B₂NAs (P6̄m2) / r²SCAN+rVV10 / volume: 14 Å³/atom
Ni₂PdCo₃ (P3m1) / MACE-MPA-0 (machine-learned potential) / volume: 12 Å³/atom
IrCaSi₃ (I4mm) / SevenNet-0 (machine-learned potential) / volume: 18 Å³/atom
hexagonal YPdAl (P-62m), -3% biaxial strain in the (11-20) plane / PBE / volume: 20 Å³/atom
MoSiC₂ (P6₃mc), -1% biaxial strain in the (0001) plane / PBEsol / volume: 11 Å³/atom
AuPt (R3̄m) / PBEsol / volume: 16 Å³/atom
SnSiO4 (Cmmm) / LDA / volume: 10 Å³/atom
HgNaHBr₂ (Pmmm), at 5 GPa / PBE / volume: 21 Å³/atom
In₆NP₂As₃ (P3m1) / GFN1-xTB (tight binding) / volume: 25 Å³/atom
Hf2NbN3 (I4/mmm), +2.4% uniaxial strain along [001] / r²SCAN / volume: 11 Å³/atom
TiZrHfPb₃O₉ (P3m1) / MACE-MPA-0 (machine-learned potential) / volume: 14 Å³/atom
SnSi₆ (R3m) / PBE / volume: 22 Å³/atom
GaBP₂ (R3m), +1% uniaxial strain along [0001] / MACE-MPA-0 (machine-learned potential) / volume: 16 Å³/atom
NiYC₂ (Amm2) / r²SCAN / volume: 12 Å³/atom
ZrHfGe₂O₈ (I4̄), -1% biaxial strain in the (100) plane / MACE-MPA-0 (machine-learned potential) / volume: 11 Å³/atom
fluorite calcium fluoride, -1% biaxial strain in the (001) plane / PET-OMat-S+D3(BJ) (machine-learned potential) / volume: 13 Å³/atom [experimental value: unstrained CaF2 (Fm-3m): volume 13.59 Å³/atom (298 K, diffraction)]